ordered ZnSe₀.₇₅Te₀.₂₅ (Cm, No. 8), +3% uniaxial deformation along [010] by PET-OMAD-S (machine-learned potential) -> atomic volume 24 Å3/atom
ZrPtS₄ (P2/m, No. 10) by HSE03 -> computed energy band gap 1.1 eV
Sc2GaAlO6 (R3), at 7.5 GPa by DFT-PBEsol -> length of lattice vector a 5.078 Å, c-axis length 13.20 Å, crystallographic density D_x 4.779 g/cm3, ⟨d_NN⟩ 1.917 Å, shortest center-to-vertex distance in the Al coordination polyhedron 1.860 Å, longest Al–neighbour distance in the first coordination sphere 1.947 Å
ordered CuIn₀.₅Al₀.₅S₂ (I-4, No. 82), -2% equibiaxial strain in (001) by PET-OMat-S (machine-learned potential) -> atomic volume 20 Å3/atom
rhombohedral antimony by DFT-PBE (remark: doubtful) -> density of states N(E) averaged over approximately E_F ± 0.2 eV 0.063 states/eV per atom, relative energy E_rel (reference: Pm-3m structure) -64.46 meV/atom
SnMoS4 (P-6m2), +2% biaxial strain in the (0001) plane by LDA (VWN) -> computed energy band gap 0.0 eV
FeNi (P-6m2, No. 187) by PW91 -> net magnetic moment μ 1.7 μ_B/atom; vs lab value: Fe0.5Ni0.5 (alloy, Fm-3m): saturation moment per atom 1.69 μB (experimental value quoted from Swartzendruber et al.)
HgZn₂SeTe₂ (P3m1, No. 156), -2.4% equibiaxial strain in (0001) by PBEsol0 -> computed energy band gap 0.6 eV
antiperovskite Cu₃PdN, -1.5% equibiaxial strain in (110) by DFT-PBE -> atomic volume 12 Å3/atom
palladium disulfide (P-3m1, No. 164) by PET-MAD-S 1.6 (machine-learned potential) (remark: doubtful: it includes the strain energy of another functional's geometry) -> E_form -0.2 eV atom⁻¹; vs lab value: PdS2 (Pbca): formation enthalpy -19.4 kcal/mol, or -0.28 eV/atom (298 K)
W₂Se₃O, 2D slab by PET-OMAD-S (machine-learned potential) (remark: without LO-TO splitting) -> highest phonon wavenumber at q = 0 (without LO–TO splitting) 539 1/cm
ordered Si₀.₂₅Ge₀.₇₅ (P-4m2, No. 115), ε_biax = -3% in the (001) plane, all other strains zero by DFT-HSE06 -> computed min. direct gap 1.260 eV
NaBiTe₂ (I4₁/amd, No. 141) by MACE-MPA-0 (machine-learned potential) -> relative energy E_rel (reference: P4/mmm structure) -65.02 meV/atom
Pb2AlTaO6 (P4/mmm) by HSE06@PBE -> computed energy band gap 2.8 eV
PtPd₂NiGe₄ (Pm, No. 6), -0.75% equibiaxial strain in (001) by DFT-PBE -> longest Ni–neighbour distance in the first coordination sphere 2.551 Å, out-of-plane strain ε_⊥ for the (001) orientation 0.923 %
SrMn₂O₄ (C2/c, No. 15) by DFT-PBE -> average Sr-site bond length (4 nearest neighbors) 2.430 Å